Calculated properties

formula	space group	theory	remark	ratio of bulk to shear moduli (K/G)	longitudinal acoustic velocity [km/s]	transverse sound velocity [km/s]	v<sub>m</sub> [km/s]	Debye temp. [K]	minimal lattice thermal conductivity (k<sub>min</sub>) [W/mK]	expt.
FeSn	C2/m, #12	DFT (r2SCAN)	metallic, and in good metals electrons carry most of the heat	1.76	4.32	2.46	2.73	311	0.75	FeSn (P6/mmm): Debye temperature = 311 K (calorimetric, low-temperature heat capacity)
Ba<sub>3</sub>Al<sub>2</sub>Bi<sub>4</sub>	C2/c, #15	r2SCAN+rVV10	-	2.32	2.81	1.47	1.65	146	0.28	-
Ca2RhPtZn	Imm2	DFT (r2SCAN)	metallic, and in good metals electrons carry most of the heat	2.40	4.28	2.22	2.48	270	0.65	-
HfPtAu	I4mm, #107	DFT (r2SCAN)	metallic, and in good metals electrons carry most of the heat	2.63	4.02	2.02	2.26	259	0.66	-
ErOF	R-3m, #166	DFT (r2SCAN)	-	2.12	5.41	2.91	3.25	416	1.2	-
Na<sub>3</sub>LaY<sub>2</sub>Te<sub>6</sub>	C2/m, #12	r2SCAN+rVV10	-	1.61	3.48	2.03	2.25	211	0.41	-
Sr<sub>2</sub>Ca<sub>3</sub>Zn<sub>4</sub>	P2<sub>1</sub>/c, #14	DFT (r2SCAN)	metallic, and in good metals electrons carry most of the heat	2.90	3.41	1.66	1.86	178	0.39	-
ScRhIn<sub>4</sub>Ga	P4/mmm, #123	DFT (r2SCAN)	metallic, and in good metals electrons carry most of the heat	2.26	4.19	2.21	2.47	267	0.63	-
ScInTeO<sub>6</sub>	P312, #149	DFT (r2SCAN)	-	2.04	6.82	3.72	4.15	538	1.5	-
Sc3MoO6	R-3	r2SCAN+U	-	2.48	7.95	4.07	4.56	592	1.7	-
Ca<sub>2</sub>Ir<sub>3</sub>Ga	R-3m, #166	DFT (r2SCAN)	metallic, and in good metals electrons carry most of the heat	2.66	4.45	2.22	2.50	285	0.73	-
Rb2Ge2S5	C2/c	r2SCAN+rVV10	-	2.18	2.97	1.58	1.77	173	0.37	-
TaIr<sub>4</sub>Al<sub>5</sub>	P4/mmm, #123	DFT (r2SCAN)	metallic, and in good metals electrons carry most of the heat	1.76	5.56	3.16	3.51	434	1.1	-
YTi<sub>6</sub>Sn<sub>4</sub>	R-3m, #166	DFT (r2SCAN)	metallic, and in good metals electrons carry most of the heat	1.85	5.23	2.93	3.26	356	0.83	-
Sr<sub>6</sub>MgZn	I4/mmm, #139	DFT (r2SCAN)	metallic, and in good metals electrons carry most of the heat	1.58	3.17	1.86	2.06	173	0.31	-
Mg<sub>2</sub>MnAl<sub>3</sub>	Cmcm, #63	DFT (r2SCAN)	metallic, and in good metals electrons carry most of the heat	1.24	7.02	4.37	4.82	556	1.3	-